Computed values

## hexagonal VB2
PBEsol results
average volume per atom: 7.7 Å^3/atom
experiment: volume 7.82 Å³/atom (diffraction)

## cubic LiCa4Al3N6 in Im-3m
HSE06 results
wavenumber of the lowest-lying optical phonon at the Brillouin zone centre (negative if imaginary): -142.2 cm-1

## L12-ordered Ni3Co, +2.4% biaxial strain in (001), no Poisson relaxation
PBEsol results
remark: without LO-TO splitting
highest Γ-point phonon frequency: 262 cm-1

## orthorhombic Al3PAs2 in Imm2, P = 4 GPa
r²SCAN results
average volume per atom: 21.1 Å^3/atom

## tetragonal InNbO3 in P4mm
HSE06 results
theoretical minimum direct energy gap: 2.629 eV

## β-NaS
PBE0@PBE results
theoretical Eg: 3.08 eV

## orthorhombic Sr2CuO3 in Immm, (001)-plane biaxial strain: +1.2%
EV93 results
average DOS within approximately ±0.2 eV of the Fermi level: 0.118 states/eV per atom

## monoclinic BaMgPtO3 in C2/m
r²SCAN results
remark: doubtful
CBM effective mass: 0.47 m₀

## Bi7Sb in R3m
HSE06 results
maximum phonon frequency at Γ (simulation cell): 131.8 cm-1
mixing energy relative to Bi and Sb in the R-3m structure: 0.921 meV per atom

## rhombohedral Mg2LaTaO6 in R-3
GAM results
wavenumber of the lowest-lying optical phonon at the Brillouin zone centre (negative if imaginary): -41.77 cm-1
average high-frequency dielectric constant: 4.288
zero-frequency electronic refractive index (directional average): 2.071
refractive index difference ne − no: 0.054

## tetragonal LaCu2GaGe in I4mm, at the lattice parameters of LaRh2GaGe
LDA results
average DOS within approximately ±0.2 eV of the Fermi level: 0.376 states/eV per atom

## tetragonal NaBaZr2O6 in P4/mmm
r²SCAN results
enthalpy of formation: -3.06 eV/atom

## rhombohedral ordered CaS0.5Se0.5 in R3m
PBEsol results
average volume per atom: 24.0 Å^3/atom

## orthorhombic LiGaSeS in I212121, +1.5% biaxial strain in (001), no Poisson relaxation
CHGNet 0.3.0 (machine-learned potential) results
remark: without LO-TO splitting
highest Γ-point phonon frequency: 278 cm-1

## Hf2CrIn in P4/mmm, +2.4% uniaxial strain along [100], other dimensions held
r²SCAN results
remark: doubtful: differences from other cells or methods may come from unequal k-meshes, smearings or other settings
wavenumber of the lowest-lying optical phonon at the Brillouin zone centre (negative if imaginary): 79.55 cm-1

## tetragonal LaPtBN in P4/nmm
PBEsol results
average DOS within approximately ±0.2 eV of the Fermi level: 0.309 states/eV per atom
modulus of rigidity (Hill average): 87.27 GPa
VRH Young's modulus: 226.2 GPa
stiffness matrix element C11: 265.9 GPa
stiffness matrix element C12: 167.8 GPa
stiffness matrix element C13: 108.9 GPa

## Ba3B2Ti3O12 in P-62m, +1.6% biaxial strain in the (0001) plane
PBEsol results
average volume per atom: 12.9 Å^3/atom
experiment: unstrained Ba3B2Ti3O12 (P-62m): volume 13.03 Å³/atom (diffraction)

## tetragonal YV2Al4 in I4/mmm
PBEsol results
remark: without LO-TO splitting
highest Γ-point phonon frequency: 362 cm-1

## rhombohedral TlMgZnBO3Br2 in R3
SevenNet-l3i5 (machine-learned potential) results
average volume per atom: 24.0 Å^3/atom

## orthorhombic Au3Pd in Fmmm
PET-OMat-S (machine-learned potential) results
maximum phonon frequency at Γ (simulation cell): 161.9 cm-1

## trigonal ordered Sc0.5Ga0.5N in P-3m1
PBEsol results
average volume per atom: 10.3 Å^3/atom

## monoclinic Hf2SnS4Se2 in Cm
SevenNet-0+D3(BJ) (machine-learned potential) results
average volume per atom: 22.4 Å^3/atom

## Au3Al2 in I4/mmm
r2SCAN+rVV10 results
remark: doubtful: it includes the strain energy of another functional's geometry
enthalpy of formation: -0.31 eV/atom

## monoclinic Ca4Sn2SeS7 in Pm
r²SCAN results
hole effective mass mh* harmonically averaged over directions: 1.037 m₀
maximum phonon frequency at Γ (simulation cell): 329.1 cm-1
energy relative to the composition-weighted average of Ca2SnS4 and Ca2SnSe4 in their Pbam forms: -4.176 meV per atom

## β-HfMo2O8 in C2/c, -3% uniaxial strain along [100]
HSE06 results
average volume per atom: 13.0 Å^3/atom

## hexagonal ordered Si0.5Ge0.5 in P-6m2
PBEsol results
enthalpy of formation: 0.02 eV/atom

## monoclinic NaAlSe2O8 in C2/m
SevenNet-0 (machine-learned potential) results
wavenumber of the lowest-lying optical phonon at the Brillouin zone centre (negative if imaginary): 70.72 cm-1

## monoclinic CuAlSe2 in Pm, P = 0.5 GPa
rVV10 results
average volume per atom: 21.5 Å^3/atom
experiment: CuAlSe2 (I-42d) at ambient pressure: volume 21.54 Å³/atom (diffraction)

## Au3Cu5 in Cmmm
HSE06 results
average volume per atom: 14.2 Å^3/atom

## tetragonal InGa2P2As in I-4m2, P = 0.5 GPa
evGW0@r2SCAN results
theoretical minimum direct energy gap: 1.778 eV

## PtCoSi in P4/nmm
MACE-MPA-0 (machine-learned potential) results
stiffness matrix element C44: 32.92 GPa
νH: 0.389
aggregate compressional wave velocity VP: 4.825 km s⁻¹
speed of sound (shear waves, polycrystal): 2.057 km s⁻¹
elastic-constant Debye temperature TD: 295.3 K

## Rh2CdSn3 in Fmmm
r²SCAN results
enthalpy of formation: -0.19 eV/atom